Formula & Space group & System & Method & Remark & Result & expt. \\
\hline
Bi2Sb2SeTe5 & Cm & +1.5% uniaxial deformation along [010] & PBE+D3(BJ) & doubtful: the gap is so narrow that the bands may be crossed or inverted & computed VBM–CBM gap 0.10 eV & - \\
InS & - & sheet & PBE+D3 & - & VBM depth below vacuum 6.28 eV & - \\
Sn2WSiO8 & R3m & at 1 GPa & GGA-PBEsol & - & orientationally averaged effective hole mass (harmonic average) 3.015 m₀ & - \\
HfWV2O8 & Pmmm & - & GGA-PBEsol & - & density ρ 7.544 g/cm^3; mean nearest-neighbour (NN) spacing 1.956 Å; lattice constant a 2.985 Å; cell parameter along the b axis 6.541 Å; unit-cell edge length c 6.676 Å; average V-site bond length (6 nearest neighbors) 1.994 Å & - \\
IrAl2 & P4/mmm & +1% uniaxial strain along [110] & GGA-PBEsol & - & V/N 16.9 A^3/atom & - \\
GaAlNP & R3m & - & DFT-LDA & - & elastic stiffness coefficient c44 55.58 GPa; Poisson's ratio ν_H in the Hill approximation 0.285; Vickers hardness H_V from an empirical formula 8.673 GPa; polycrystalline longitudinal sound velocity 7.002 km s⁻¹; isotropic aggregate V_S 3.839 km s⁻¹; elastic Debye temperature θ_D 515.6 K & - \\
Ba4Zr3SnO12 & P4/mmm & biaxial ε_∥ = +2%, (001) plane & r²SCAN & without LO-TO splitting & maximum zone-center phonon frequency (no LO-TO splitting) 749 1/cm & - \\
ZnTe & F-43m & at 3 GPa & MACE-MPA-0 (machine-learned potential) & - & V/N 28.2 A^3/atom & ZnTe (F-43m) at ambient pressure: volume = 28.22 Å³/atom (diffraction) \\
W3MoS4Se4 & Pmm2 & biaxial ε_∥ = +2%, (010) plane & PBE+D3(BJ) & - & lattice constant a 3.277 Å; cell parameter along the b axis 12.37 Å; unit-cell edge length c 5.677 Å; density ρ 7.876 g/cm^3; mean nearest-neighbour (NN) spacing 2.483 Å; shortest W–X distance (X in the first shell) 2.435 Å & - \\
L10 FePd & P4/mmm & - & GGA-PBEsol & - & lowest q = 0 optical phonon frequency ν_opt (minus sign if imaginary) 174.9 1/cm & - \\
LaAlO3 & I4/mcm & +2% uniaxial deformation along [001] & GGA-PBE & - & V/N 11.3 A^3/atom & unstrained LaAlO3 (Pm-3m): volume = 11.08 Å³/atom (diffraction) \\
TaCu & C2/m & - & MACE-MPA-0 (machine-learned potential) & - & bulk modulus K 166 GPa & - \\
Mn2CuAl & Pmmm & [010], [100] shear strain component = +2.25% & DFT-LDA & - & density of electronic states g(E) within roughly 0.2 eV on either side of the Fermi level 0.941 states/eV per atom; Fermi velocity averaged over the Fermi surface 2.594 10⁵ m/s; degree of spin polarisation around E_F 15.16 %; largest single-site spin moment (m_max) 2.206 Bohr magnetons; strain energy per atom 2.695 meV per atom; shear stress σ_s 3.279 GPa & - \\
Ba2NiWSe6 & Fm-3m & - & GGA-PBEsol & - & enthalpy of formation -0.82 eV per atom & - \\
InSc3N4 & Pmm2 & - & GGA-PBE & without LO-TO splitting & maximum zone-center phonon frequency (no LO-TO splitting) 587 1/cm & - \\
ScCu2AlO4 & C2/m & +0.5% biaxial strain in the (001) plane & GGA-PBEsol & - & longest Al–neighbour distance in the first coordination sphere 1.969 Å; lattice strain perpendicular to the (001) planes -0.424 % & - \\